DFT results

Compound & Space group & Case & Functional & Remark & Result & observed \\
\hline
As₅BGa₆N₂ & Cm, monoclinic & - & mBEEF & doubtful: it includes the strain energy of another functional's geometry & formation energy -0.20 eV per atom & - \\
Fe₂Ga₄NiY & R3̄m, rhombohedral & - & r²SCAN & doubtful: two programs disagree under PBEsol & lattice constant c 26.29 Å & - \\
La4RuAu3 & Pmm2 & - & HSE & - & formation energy -0.71 eV per atom & - \\
PPt₅Sc & P4/mmm, tetragonal & - & MACE-MPA-0 (machine-learned potential) & - & lowest optical phonon at the zone centre (negative if imaginary) 71.63 cm⁻¹ & - \\
GeO₆SnZn₂ & R3, rhombohedral & - & rigid-ion Morse (force field) & - & elastic constant C44 105.8 GPa; Poisson's ratio (Hill average) 0.279; longitudinal speed of sound in a polycrystal 7.228 km/s; transverse speed of sound in a polycrystal 4.002 km/s; elastic Debye temperature 611.8 K & - \\
Au5Cd4 & I4/mmm & - & OFR2 & - & density of states within about 0.2 eV of the Fermi level 0.297 states/eV per atom & - \\
cadmium metaborate (CdB₂O₄) & I4/m, tetragonal & uniaxial strain ∥ [001]: -1.2% & MACE-MPA-0 (machine-learned potential) & - & volume 10.8 Å³ per atom & - \\
ordered InTe₀.₅Se₀.₅ & P3m1, trigonal & - & BEEF-vdW & doubtful: the gap is so narrow that the bands may be inverted & hole mass (harmonic mean over directions) 0.159 m_e & - \\
O₆SSb₂ & Ccce, orthorhombic & - & SevenNet-l3i5 (machine-learned potential) & - & formation energy -1.21 eV per atom & - \\
CoFe₂Ga₄Ir₄Ni₃Zr₂ & Fmm2, orthorhombic & - & BLYP & - & density of states within about 0.4 eV of the Fermi level 0.601 states/eV per atom; spin polarisation near the Fermi level -35.46 %; largest spin moment on one atom 2.592 μB & - \\
Co₆N & P3̄1m, trigonal & (0001)-layered antiferromagnetic order & PBEsol+SOC & - & magnetic moment 0.00 μB per atom & - \\
NbS₄Se₂Sn₂ & C2/m, monoclinic & (001) biaxial strain, ε = +1.5% & r²SCAN+D3(BJ) & - & density of states within about 0.2 eV of the Fermi level 0.246 states/eV per atom; energy relative to the unstrained cell 2.855 meV/atom; mean in-plane stress, positive in tension 1.213 GPa & - \\
Pt₂S₂Se₄Ti & P3m1, trigonal & 1.5 GPa & rVV10 & - & volume 20.6 Å³ per atom & - \\
NbO₈Ru₃ & C2/m, monoclinic & 20 GPa & GGA-PBEsol & - & volume 9.8 Å³ per atom & - \\
Cu₄Fe₂GaIn & P4/mmm, tetragonal & - & r²SCAN & - & density of states within about 0.2 eV of the Fermi level 0.587 states/eV per atom; spin polarisation near the Fermi level -51.00 %; largest spin moment on one atom 2.779 μB & - \\
manganese sulfide (MnS) & P4₂/mnm, tetragonal & lattice parameters set to CdS values & GGA-PBEsol & - & bulk modulus 32 GPa & unstrained MnS (alabandite, Fm-3m): bulk modulus = 81 GPa (isothermal, static compression) \\
monoclinic Cu₂S₃Si & - & shear strain of +1.8% between the [100] and [010] directions & DD-RSH-CAM & - & calculated smallest direct gap 3.021 eV & unstrained Cu2S3Si (Cc): band gap = 2.56 eV (powder) \\
In₆Rh₄Sc₃Zr₃ & Amm2, orthorhombic & 16 GPa & r²SCAN & - & lattice constant a 6.319 Å; lattice constant b 12.51 Å; lattice constant c 7.223 Å; density 8.776 g/cm³; mean distance to the nearest neighbour 2.742 Å; shortest distance from Sc to its first shell of neighbours 2.675 Å & - \\
AlInMgO₆Si & R3, rhombohedral & - & HSE12s & - & calculated band gap 5.81 eV & - \\
Ni₂V & I4/mmm, tetragonal & - & r²SCAN & - & bulk modulus 231 GPa & - \\
Fe5CoNi & R3m & - & TM & doubtful: it includes the strain energy of another functional's geometry & formation energy 0.14 eV per atom & - \\
BaMg₂O₇Si₂ & C2/c, monoclinic & - & HLE17 & - & calculated smallest direct gap 6.239 eV & - \\
AlAsGa₆P₆ & R3m, rhombohedral & 2 GPa & HSE & - & calculated band gap 1.91 eV & - \\
Ag₄CSe₆Si & Pm, monoclinic & - & WC & - & density of states within about 0.4 eV of the Fermi level 0.120 states/eV per atom & - \\
BeGe₂HgP₄ & Ama2, orthorhombic & - & HSE & - & energy relative to the I-4 order 27.21 meV/atom & - \\
AlLa₂ScSe₆ & Fm3̄m, cubic & - & r²SCAN & - & density 5.462 g/cm³; mean distance to the nearest neighbour 2.668 Å; lattice constant a 10.01 Å; mean distance from the Sc site to its 6 nearest neighbours 2.568 Å & - \\
hafnium trisulfide (HfS₃) & P2₁/m, monoclinic & uniaxial strain ∥ [010]: +1% & PET-MAD-S 1.6+D3(BJ) (machine-learned potential) & - & volume 20.4 Å³ per atom & - \\
full-Heusler Co₂CrGe & - & - & SevenNet-l3i5 (machine-learned potential) & - & formation energy -0.16 eV per atom & - \\
CGaHf₃ & Pm3̄m, cubic & - & GGA-PBEsol & - & Poisson's ratio (Hill average) 0.279; longitudinal speed of sound in a polycrystal 4.751 km/s; transverse speed of sound in a polycrystal 2.630 km/s; elastic Debye temperature 339.0 K & - \\
IrMo & Pnma, orthorhombic & - & GGA-PBEsol & - & volume 14.6 Å³ per atom & IrMo (Pmma): volume = 14.64 Å³/atom (diffraction) \\
Ti3Nb3Ge4 & Amm2 & -1% biaxial strain in the (001) plane & r²SCAN & - & lattice constant a 3.474 Å; lattice constant b 9.515 Å; lattice constant c 9.737 Å; density 7.356 g/cm³; mean distance to the nearest neighbour 2.571 Å; shortest distance from Nb to its first shell of neighbours 2.628 Å & - \\
C₆H₁₁NO₂ & Pna2₁, orthorhombic & 8 GPa & r²SCAN+D3(BJ) & - & volume 6.3 Å³ per atom & - \\